ZnCo3Fe7GeO16 in #8
functional: r²SCAN+U
ΔH_f: -1.6 eV/atom

MgZn2O2(CO3) in #8, no spin
functional: r²SCAN+rVV10
ΔH_f: -1.9 eV/atom

SrAg3GaSe4 in #111
functional: r2SCAN meta-GGA
ΔH_f: -0.8 eV/atom

Ag6O(SeO4)2 in #225
functional: HSE06 hybrid DFT
ΔH_f: -0.4 eV/atom

SiSe3 in #14
functional: r²SCAN+rVV10
ΔH_f: -0.3 eV/atom

TiW2O7 in #4
functional: r²SCAN+U+rVV10
ΔH_f: -2.5 eV/atom

SrW2O6 in P4/mmm
functional: r2SCAN meta-GGA
ΔH_f: -2.6 eV/atom

AgZn2AlO4 in I-42m
functional: r2SCAN meta-GGA
ΔH_f: -1.8 eV/atom

MoRu2Cu in #123
functional: r2SCAN meta-GGA
ΔH_f: 0.2 eV/atom

NbBe12 in #139
functional: r2SCAN meta-GGA
ΔH_f: -0.2 eV/atom
experiment: formation enthalpy -29.8 kcal/mol (298 K)

SrTiO3 in #15
functional: r2SCAN meta-GGA
ΔH_f: -3.3 eV/atom
experiment: SrTiO3 (Pm-3m): formation enthalpy -1671 kJ/mol, or -3.463 eV/atom (298 K, Kubaschewski's thermochemical tables)

tetragonal Mn2FeGa in #119
functional: r2SCAN meta-GGA
ΔH_f: -0.1 eV/atom

Zn3MoO6 in P2
functional: r2SCAN meta-GGA
ΔH_f: -1.8 eV/atom

ZrWMoO7 in #12
functional: r²SCAN+rVV10
ΔH_f: -2.4 eV/atom

Eu3Cu2Se4 in #12
functional: r2SCAN meta-GGA
ΔH_f: -1.5 eV/atom

Mo2Co3Si in P63/mmc
functional: r2SCAN meta-GGA
ΔH_f: -0.2 eV/atom

FeIn2O4(OH) in P3m1
functional: r²SCAN+rVV10
ΔH_f: -1.7 eV/atom

Rb6As2TeSe3S4 in P21/m
functional: HSE06 hybrid DFT
ΔH_f: -0.9 eV/atom

In2MoO5 in #9
functional: r2SCAN meta-GGA
ΔH_f: -1.8 eV/atom

Nd2PdPb in #139
functional: r2SCAN meta-GGA
ΔH_f: -0.7 eV/atom

La8Zr5Tc3O28 in R-3m
functional: r2SCAN meta-GGA
ΔH_f: -3.4 eV/atom

LiZnIn3Bi4 in #215
functional: r²SCAN+rVV10
ΔH_f: -0.1 eV/atom

BiScSe3 in #148
functional: r²SCAN+rVV10
ΔH_f: -1.1 eV/atom

YMnTe3 in #129
functional: r²SCAN+rVV10
ΔH_f: -1.0 eV/atom